{"compound": "AgTlS", "space_group": "Pnma", "method": "DFT (r2SCAN)", "lowest zone-centre optic mode frequency (negative when imaginary) [cm^-1]": 24.47}
{"compound": "Pd₄Mg₃In₅", "space_group": "P-43m", "method": "r2SCAN+rVV10", "E_f [eV per atom]": -0.5}
{"compound": "GaAl₅P₅As", "space_group": "Cm", "system": "-1% biaxial strain in the (001) plane", "method": "DFT (r2SCAN)", "static ε_r": 10}
{"compound": "W₂P₃", "space_group": "P6₃/mmc", "method": "DFT (LDA)", "lowest zone-centre optic mode frequency (negative when imaginary) [cm^-1]": -27.20}
{"compound": "In₄GaAsSb₄", "space_group": "Imm2", "system": "+1.2% biaxial strain in the (001) plane", "method": "PET-OMat-S (machine-learned potential)", "remark": "without LO-TO splitting", "maximum zone-center phonon frequency (no LO-TO splitting) [cm^-1]": 191}
{"compound": "monoclinic silver carbonate", "method": "hybrid DFT (HSE06)", "remark": "without LO-TO splitting", "maximum zone-center phonon frequency (no LO-TO splitting) [cm^-1]": 1561}
{"compound": "Ti₃C₂Ge MAX phase", "system": "-1.6% biaxial strain in the (0001) plane", "method": "DFT (r2SCAN)", "ρ_ph(300 K) in the ab plane [μΩ·cm]": 14.83, "phonon resistivity ρ_ph parallel to c at T = 300 K [μΩ·cm]": 21.42, "electron-phonon mass enhancement parameter λ": 0.294, "electronic MFP λ_e (T = 300 K) [nm]": 10.26, "expt.": "unstrained Ti3C2Ge (MAX phase, P63/mmc): resistivity = 28 μΩ cm (300 K, residual resistivity ratio 5.6); unstrained Ti3C2Ge (P63/mmc): resistivity = 26 μΩ cm (295 K)"}
{"compound": "LiCu₂VS₃Se", "space_group": "Cm", "method": "DFT-PBEsol", "remark": "doubtful", "static ε_r": 7}
{"compound": "ZnVO₃", "space_group": "Cmcm", "method": "HISS", "hole eff. mass (directional harmonic avg.) [mₑ]": 3.449, "largest local magnetic moment (spin contribution) [μ_B]": 0.786}
{"compound": "AsCl₂Br", "space_group": "P1", "system": "at 2 GPa", "method": "rVV10", "lowest zone-centre optic mode frequency (negative when imaginary) [cm^-1]": 65.95}
{"compound": "chalcopyrite zinc tin arsenide", "system": "+1% biaxial strain in the (001) plane", "method": "evGW@r2SCAN", "calculated bandgap energy [eV]": 0.6, "expt.": "unstrained ZnSnAs2 (I-42d): band gap = 0.7 eV (polycrystal, thermal gap from Arrhenius slope of high-temperature conductivity)"}
{"compound": "CaCdYZn", "space_group": "P4mm", "method": "DFT-PBEsol", "electrical resistivity at 300 K [μΩ·cm]": 33}
{"compound": "Cu₂SnCl₆", "space_group": "R3", "system": "+3% biaxial strain in the (0001) plane", "method": "r2SCAN+D3(BJ)", "atomic volume [A^3/atom]": 24}
{"compound": "ZrSe₅", "space_group": "Cmcm", "method": "optB88-vdW", "atomic volume [A^3/atom]": 27}
{"compound": "ZnAl2Se4", "space_group": "P-42m", "system": "+0.75% uniaxial strain along [110]", "method": "EV93", "relative permittivity ε_r (electronic contribution, averaged over directions)": 5.738, "orientationally averaged refractive index in the long-wavelength limit": 2.395}
{"compound": "SrNiCuSi", "space_group": "R3m", "system": "on the lattice of SrNiCuGa", "method": "DFT (r2SCAN)", "remark": "doubtful", "Drude ħω_p (c-axis component) [eV]": 1.338, "product of resistivity and electron mean free path along the c direction [10⁻¹⁶ Ω m²]": 116.2}